Simulation summary

Calculations on P1 S1 U1(100) [P4/nmm] (thickness t = 5.6 Å) with HISS yield a magnetization M of 0.78 μB per atom.
With DFT-r2SCAN, we obtain for Hf2 Mo1 Ru1(110) [P4/mmm] (thickness t = 6.8 Å) a ⟨dNN⟩ of 2.765 Å, a distance between the top and bottom atomic planes of the slab of 4.732 Å and a minimum interatomic distance of 2.701 Å.
Calculations on La3Cu2Sn2 [Immm] with DFT-HSE06 yield a computed electronic band gap of 0.00 eV.
With LAK, we obtain for a sheet of MoTe2 [P-6m2] (4 layers) (remark: doubtful) a harmonic average of the effective mass of holes over crystal directions of 0.618 m0.
Calculations on Ti substituting for Nb (site 3 of 6) in Nb3S5 [P1] (1 in 12) with GAM yield a computed gap between the highest occupied and lowest unoccupied levels of 0.000 eV.
Calculations on phosphorus on the zinc site in zinc tungstate [P2/c] (site fraction 1/8) with DFT-PBEsol yield a substitution energy E_sub of 2.42 eV.
Calculations on nickel on the tin site in L12 Pt₃Sn (site fraction 1/8) with LDA (VWN) (remark: doubtful) yield a net μ_spin per cell of 1.679 μB.
Calculations on Rh4 Sn5 [Fmmm] with DFT-r2SCAN yield a near-Fermi-level density of states (DOS, window half-width ≈ 0.4 eV) of 0.384 states/eV per atom.
With DFT-r2SCAN, we obtain for As1 Bi1 P4 Y6 [C2/m] a mass density of 5.302 g/cc, a ⟨dNN⟩ of 2.828 Å, a unit-cell edge length a of 7.129 Å, a unit-cell parameter b of 12.34 Å, a c-axis lattice parameter of 7.119 Å and a lattice parameter β (conventional cell) of 109.8 degrees.
Calculations on Cu1 Se3 Tl1 Zr1(110) [Cmcm] (thickness t = 3.7 Å) with DFT (LDA) yield a valence band maximum below the vacuum level of 4.70 eV.
When Pb2FeTaO6 (alloy, R3m) is measured, the ordered moment is 3.08 μB (for Fe, 10 K, neutron powder diffraction). Calculations on lead iron tantalate [I4/m] with DFT-PBEsol (remark: not the ground state) yield a largest atomic spin magnetic moment of 3.920 μB.
Calculations on Al4 Co1 Cu2(010) [Cm] (thickness t = 5.5 Å) with DFT (LDA) yield a magnetization M of 0.05 μB per atom.
Calculations on a neutral O interstitial in CdZn2S2Se [Cm] (36-atom cell) with HISS yield a computed widest band gap in the vicinity of the Fermi level of 2.906 eV and a computed gap between the highest occupied and lowest unoccupied levels of 2.906 eV.
Calculations on a neutral Sb vacancy (next to 2 B) in InB4Sb5 [Cm] (30-atom cell) with r2SCAN+SOC yield a near-Fermi-level density of states (DOS, window half-width ≈ 0.4 eV) of 0.137 states/eV per atom.
With DFT-HSE06, we obtain for A15 V₃As a near-Fermi-level density of states (DOS, window half-width ≈ 0.4 eV) of 0.334 states/eV per atom.
With DFT-PBEsol, we obtain for Ni1 Pd2 Sc3 [P-3m1] a near-Fermi-level density of states (DOS, window half-width ≈ 0.4 eV) of 0.718 states/eV per atom, a VRH shear modulus G of 44.47 GPa, an E_Hill of 119.0 GPa, a C11 of 184.1 GPa, a C12 of 94.45 GPa and a C13 of 89.34 GPa.
Calculations on Ge1 Te2 Y3 [C2/m] with DFT-PBEsol yield a Debye temperature (elastic) of 284.3 K.
With DFT-r2SCAN, we obtain for ordered Cd₀.₄Hg₀.₂Mg₀.₄S₀.₈Se₀.₂ [Imm2] a ΔEf of -0.91 eV atom⁻¹.
Calculations on a neutral lanthanum-on-platinum antisite defect in B2 Ca1 La1 Ni6 Pt2 [P6/mmm] (36-atom simulation cell) with TASK yield a near-Fermi-level density of states (DOS, window half-width ≈ 0.4 eV) of 0.362 states/eV per atom.
Calculations on a thin film exposing the (100) face of Nb1 Ta6 (approximately 10 Å thick, {210} in cubic notation, with hafnium replacing the outermost tantalum) with r2SCAN+D3(BJ)-ATM yield a near-Fermi-level density of states (DOS, window half-width ≈ 0.2 eV) of 1.383 states/eV per atom.
With DFT-r2SCAN, we obtain for Mg3In [P63/mmc] a volume of 22.1 Å³ per atom.
Calculations on Al2 Ni6 Y3 [Im-3m] with r2SCAN+SOC yield a near-Fermi-level density of states (DOS, window half-width ≈ 0.4 eV) of 0.610 states/eV per atom.
Calculations on selenium on the phosphorus site in Ba1 In1 P1 [Pnma] (site fraction 1/8) with DFT-PBEsol yield a substitution energy E_sub of -0.71 eV.
Calculations on zinc on the aluminum site (13-fold site) in Al16 Ir7 Ti6 [Fm-3m] (site fraction 1/16) with DFT (LDA) (remark: doubtful: it includes the strain energy of another functional's geometry) yield a substitution energy E_sub of 1.06 eV.